First-principles data

strontium nickel nitride (Sr2NiN2) (I4/mmm, no. 139) was studied in r²SCAN (remark: without LO-TO splitting), where its maximum zone-center phonon frequency (no LO-TO splitting) equals 742 cm⁻¹.

CaAg5SbO6 (P-31c) was studied in r²SCAN (remark: without LO-TO splitting), where its maximum zone-center phonon frequency (no LO-TO splitting) equals 648 cm⁻¹.

Within r²SCAN, Y2MoO6 (I41/acd) (remark: without LO-TO splitting) is found to have a maximum zone-center phonon frequency (no LO-TO splitting) of 916 cm⁻¹.

Within r²SCAN, Ba3WO6 (tribarium tungstate) (P-1, no. 2) (remark: without LO-TO splitting) is found to have a maximum zone-center phonon frequency (no LO-TO splitting) of 796 cm⁻¹.

copper indium gallium telluride (CuInGa4Te8) (P-42m, no. 111) was studied in r²SCAN+rVV10 (remark: without LO-TO splitting), where its maximum zone-center phonon frequency (no LO-TO splitting) equals 236 cm⁻¹.

NaLiAl2Te4 (I-4) was studied in r²SCAN+rVV10 (remark: without LO-TO splitting), where its maximum zone-center phonon frequency (no LO-TO splitting) equals 329 cm⁻¹.

Within r²SCAN, BaFe2Al9 intermetallic (P6/mmm, no. 191) (remark: without LO-TO splitting) is found to have a maximum zone-center phonon frequency (no LO-TO splitting) of 462 cm⁻¹.

As measured, ZnMoO4 (P2/c) has a highest zone-centre phonon of 878 cm⁻¹ (powder, FT-Raman). ZnMoO4 (zinc molybdate) (P2/c, no. 13) was studied in r²SCAN (remark: without LO-TO splitting), where its maximum zone-center phonon frequency (no LO-TO splitting) equals 878 cm⁻¹.

scandium tantalum cobalt antimonide (ScTaCo2Sb2) (Pmn21, no. 31) was studied in r²SCAN (remark: without LO-TO splitting), where its maximum zone-center phonon frequency (no LO-TO splitting) equals 290 cm⁻¹.

(CH6N3)(BF4) (R3m, no. 160) was studied in r²SCAN+rVV10 (remark: without LO-TO splitting), where its maximum zone-center phonon frequency (no LO-TO splitting) equals 3620 cm⁻¹.

BaMg(CO3)2 (barium magnesium carbonate) (R-3m, no. 166) was studied in r²SCAN (remark: has imaginary modes; without LO-TO splitting), where its maximum zone-center phonon frequency (no LO-TO splitting) equals 1462 cm⁻¹.

Within r²SCAN, AgCu2VSe4 (P-42m) (remark: without LO-TO splitting) is found to have a maximum zone-center phonon frequency (no LO-TO splitting) of 340 cm⁻¹.

Within r²SCAN, scandium titanium tantalum oxide (ScTiTaO6) (P42nm, no. 102) (remark: has imaginary modes; without LO-TO splitting) is found to have a maximum zone-center phonon frequency (no LO-TO splitting) of 841 cm⁻¹.

barium aluminum germanide (Ba3Al2Ge2) (Immm, no. 71) was studied in r²SCAN (remark: without LO-TO splitting), where its maximum zone-center phonon frequency (no LO-TO splitting) equals 360 cm⁻¹.

Cu2C5NH4SCl (Pc, no. 7) was studied in r²SCAN (remark: without LO-TO splitting), where its maximum zone-center phonon frequency (no LO-TO splitting) equals 3185 cm⁻¹.

Within r²SCAN, ThWO4(TeO3) (P21/c) (remark: without LO-TO splitting) is found to have a maximum zone-center phonon frequency (no LO-TO splitting) of 918 cm⁻¹.

Within r²SCAN+U, Sr2YCu2CoO7 (Ima2) (remark: without LO-TO splitting) is found to have a maximum zone-center phonon frequency (no LO-TO splitting) of 650 cm⁻¹.

Within r²SCAN, ordered Sr0.75Ca0.25O (Cmmm, no. 65) (remark: without LO-TO splitting) is found to have a maximum zone-center phonon frequency (no LO-TO splitting) of 464 cm⁻¹.

Within r²SCAN, orthorhombic CaGe2O5 (remark: without LO-TO splitting) is found to have a maximum zone-center phonon frequency (no LO-TO splitting) of 793 cm⁻¹.

Al2TeS2 (I41md, no. 109) was studied in r²SCAN+rVV10 (remark: without LO-TO splitting), where its maximum zone-center phonon frequency (no LO-TO splitting) equals 483 cm⁻¹.

SrGaAsO (P63mc, no. 186) was studied in r²SCAN (remark: without LO-TO splitting), where its maximum zone-center phonon frequency (no LO-TO splitting) equals 645 cm⁻¹.

barium cobalt tin oxide (Ba3CoSn2O9) (P-3m1, no. 164) was studied in r²SCAN+U (remark: without LO-TO splitting), where its maximum zone-center phonon frequency (no LO-TO splitting) equals 742 cm⁻¹.

Within r²SCAN, PdSb2O6 (P-31m, no. 162) (remark: without LO-TO splitting) is found to have a maximum zone-center phonon frequency (no LO-TO splitting) of 662 cm⁻¹.

Within r²SCAN+rVV10, MnGeAsO (P4/nmm, no. 129) (remark: has imaginary modes; without LO-TO splitting) is found to have a maximum zone-center phonon frequency (no LO-TO splitting) of 445 cm⁻¹.

Within r²SCAN, Ca(HF2)2 (calcium hydrogen difluoride) (Fddd, no. 70) (remark: without LO-TO splitting) is found to have a maximum zone-center phonon frequency (no LO-TO splitting) of 1486 cm⁻¹.

SrLaMgRuO6 (Pc) was studied in r²SCAN (remark: without LO-TO splitting), where its maximum zone-center phonon frequency (no LO-TO splitting) equals 738 cm⁻¹.

Ca2RhSnO6 (P21/c) was studied in r²SCAN (remark: without LO-TO splitting), where its maximum zone-center phonon frequency (no LO-TO splitting) equals 703 cm⁻¹.

AgAsSeS (Pm) was studied in r²SCAN (remark: without LO-TO splitting), where its maximum zone-center phonon frequency (no LO-TO splitting) equals 397 cm⁻¹.

atacamite-type Cd2(OH)3Cl was studied in r²SCAN (remark: without LO-TO splitting), where its maximum zone-center phonon frequency (no LO-TO splitting) equals 3758 cm⁻¹.

Within r²SCAN+rVV10, CH10AlFN2O6P2 (Cmcm, no. 63) (remark: without LO-TO splitting) is found to have a maximum zone-center phonon frequency (no LO-TO splitting) of 3237 cm⁻¹.

Tl2TiGe3O9 (P63/m) was studied in r²SCAN (remark: without LO-TO splitting), where its maximum zone-center phonon frequency (no LO-TO splitting) equals 940 cm⁻¹.

Within r²SCAN, Cu2MgSnSe4 (copper magnesium tin selenide) (I-4, no. 82) (remark: without LO-TO splitting) is found to have a maximum zone-center phonon frequency (no LO-TO splitting) of 285 cm⁻¹.